First-principles data

DFT (PBE) predicts that InP (space group R-3m) has a Θ_D (elastic) of 284.1 K. When InP (F-43m) is measured, the Debye temperature is 321 K.

DFT (PBE) gives RuTi (space group Pm-3m) (keeping the ZrRu lattice) a Θ_D (elastic) of 370.4 K.

AM05 gives MgSrS2 (space group P4/mmm) a Θ_D (elastic) of 401.6 K.

DFT (PBEsol) gives Heusler GaCo2Mn a Θ_D (elastic) of 486.0 K. Experiment gives it a Debye temperature of 360 K (L21 full Heusler, single crystal, calorimetric, specific heat).

DFT (PBEsol) gives Ba3Si2 (space group P43212) a Θ_D (elastic) of 199.8 K.

PW91 gives LuIn2Ge (space group P4/mmm) a Θ_D (elastic) of 190.9 K.

DFT (PBE) predicts that CrSi2 (space group I4/mmm) has a Θ_D (elastic) of 835.8 K. Experiment gives CrSi2 (P6222) a Debye temperature of 793 K (single crystal, from elastic constants, from the single-crystal elastic constants of Nakamura).

DFT (PBEsol) predicts that PdAuSn8 (space group C222) has a Θ_D (elastic) of 181.8 K.

DFT (PBE) gives ordered In0.5Al0.5N (space group P3m1) a Θ_D (elastic) of 528.3 K.

MACE-MPA-0 (machine-learned potential) predicts that Al6N5P (space group Cm) has a Θ_D (elastic) of 763.0 K.

DFT (PBEsol) predicts that purple plague (Al2Au) has a Θ_D (elastic) of 297.3 K. In experiments on it, the Debye temperature is 297 K (CaF2 type, calorimetric, from 1.4-4.2 K heat capacity, low-temperature calorimetry).

DFT (r2SCAN) predicts that TiO2-II has a Θ_D (elastic) of 728.4 K. Experimentally, TiO2 (rutile, P42/mnm) has a Debye temperature of 760 K.

GFN1-xTB (tight binding) gives Al3Ga4As7 (space group R3m) a Θ_D (elastic) of 292.6 K.

DFT (PBEsol) gives HfZrN2 (space group P4/mmm) a Θ_D (elastic) of 578.4 K.

DFT (LDA) predicts that Ir3RhO8 (space group Cmmm) has a Θ_D (elastic) of 477.4 K.

GFN1-xTB (tight binding) gives ordered Sn0.125Si0.875 (space group Amm2) a Θ_D (elastic) of 435.0 K.

DFT (PBE) gives BaZnPF (space group P4/nmm) a Θ_D (elastic) of 293.8 K.

PET-OMAD-S (machine-learned potential) predicts that Sn2Si4CGe5 (space group P1) has a Θ_D (elastic) of 351.9 K.

DFT (PBEsol) predicts that Bi2Ba3O6 (space group I4/mmm) has a Θ_D (elastic) of 264.3 K.

DFT (PBE) predicts that NbN (space group Fm-3m) has a Θ_D (elastic) of 587.3 K. Measurements on it find a Debye temperature of 363 K (calorimetric, heat capacity).

DFT (PBEsol) gives B11 AgZr a Θ_D (elastic) of 310.0 K.

DFT (PBE) predicts that LuYO3 (space group P3m1) has a Θ_D (elastic) of 328.0 K.

MACE-MPA-0 (machine-learned potential) gives Al3Sc4N7 (space group R3m) a Θ_D (elastic) of 885.3 K.

DFT (PBEsol) gives beta-Si3N4 (space group P63/m) a Θ_D (elastic) of 924.6 K. Measurements on Si3N4 (phase not stated) find a Debye temperature of 1248 K.